DFT results

Calculations on cubic Au$_{3}$Cr (Pm$\bar{3}$m, cubic) with rVV10 yield an elastic constant C12 of 113.5 GPa, an elastic constant C44 of 30.12 GPa, a largest spin moment on one atom of 3.938 μB, a Poisson's ratio (Hill average) of 0.413, a longitudinal speed of sound in a polycrystal of 3.212 km/s and a transverse speed of sound in a polycrystal of 1.236 km/s. Calculations on tetragonal GaNi$_{2}$Pt (I$\bar{4}$m2, tetragonal) with PBEsol yield an elastic constant C12 of 183.0 GPa, an elastic constant C13 of 195.8 GPa, an elastic constant C33 of 274.9 GPa, an elastic constant C44 of 90.87 GPa, a largest spin moment on one atom of 0.070 μB and a Poisson's ratio (Hill average) of 0.361. With WC, we obtain for rhombohedral ZnMgSe$_{2}$ (R$\bar{3}$m, rhombohedral) an elastic constant C12 of 48.38 GPa, an elastic constant C13 of 38.68 GPa and an elastic constant C33 of 129.3 GPa. With rVV10, we obtain for tetragonal FeCuSe$_{2}$ (P$\bar{4}$m2, tetragonal) (remark: not the ground state) an elastic constant C12 of 15.41 GPa, an elastic constant C13 of 14.45 GPa, an elastic constant C33 of 35.49 GPa, an elastic constant C44 of 9.85 GPa, a largest spin moment on one atom of 2.882 μB and a Poisson's ratio (Hill average) of 0.259. Calculations on trigonal MnTiTe$_{4}$ (P$\bar{3}$m1, trigonal) with LDA yield an elastic constant C12 of 21.30 GPa, an elastic constant C13 of 25.52 GPa, an elastic constant C33 of 50.30 GPa, an elastic constant C44 of 19.12 GPa and a Poisson's ratio (Hill average) of 0.261. Calculations on L12 Pd$_{3}$V with optB88-vdW yield an elastic constant C12 of 148.7 GPa, an elastic constant C44 of 107.2 GPa, a largest spin moment on one atom of 1.368 μB, a Poisson's ratio (Hill average) of 0.308, a longitudinal speed of sound in a polycrystal of 5.301 km/s and a transverse speed of sound in a polycrystal of 2.792 km/s. As measured, Pd3V (I4/mmm) has a longitudinal speed of sound of 5.137 km/s (polycrystal, ultrasonic) and a transverse speed of sound of 2.66 km/s (by ultrasonic measurement, on a polycrystal). With PBEsol, we obtain for tetragonal IrRh$_{2}$Co (I$\bar{4}$m2, tetragonal) an elastic constant C12 of 206.6 GPa, an elastic constant C13 of 206.0 GPa, an elastic constant C33 of 460.5 GPa, an elastic constant C44 of 211.3 GPa, a largest spin moment on one atom of 1.502 μB and a Poisson's ratio (Hill average) of 0.257. Calculations on tetragonal CoZr$_{2}$ (I4/mmm, tetragonal) with N12 yield an elastic constant C12 of 82.04 GPa, an elastic constant C13 of 88.54 GPa, an elastic constant C33 of 174.7 GPa, an elastic constant C44 of 31.57 GPa, a largest spin moment on one atom of 0.547 μB and a Poisson's ratio (Hill average) of 0.360. Calculations on Ni2PtPd (P4/mmm) with PBEsol yield an elastic constant C12 of 186.4 GPa, an elastic constant C13 of 192.8 GPa, an elastic constant C33 of 285.3 GPa, an elastic constant C44 of 131.4 GPa, a largest spin moment on one atom of 0.741 μB and a Poisson's ratio (Hill average) of 0.323. Calculations on cubic AlCuCo$_{2}$ (Fm$\bar{3}$m, cubic) with PBEsol yield an elastic constant C12 of 176.3 GPa, an elastic constant C44 of 162.2 GPa, a largest spin moment on one atom of 0.624 μB and a Poisson's ratio (Hill average) of 0.308. Calculations on cubic CoCrTa$_{2}$ (Fm$\bar{3}$m, cubic) with PBEsol yield an elastic constant C12 of 170.1 GPa, an elastic constant C44 of 81.11 GPa, a largest spin moment on one atom of 0.942 μB, a Poisson's ratio (Hill average) of 0.334, a longitudinal speed of sound in a polycrystal of 5.067 km/s and a transverse speed of sound in a polycrystal of 2.530 km/s. Calculations on rhombohedral CoNiSe$_{2}$ (R$\bar{3}$m, rhombohedral) with PBEsol yield an elastic constant C12 of 55.53 GPa, an elastic constant C13 of 86.79 GPa, an elastic constant C33 of 340.8 GPa, an elastic constant C44 of 16.09 GPa, a largest spin moment on one atom of 0.467 μB and a Poisson's ratio (Hill average) of 0.372.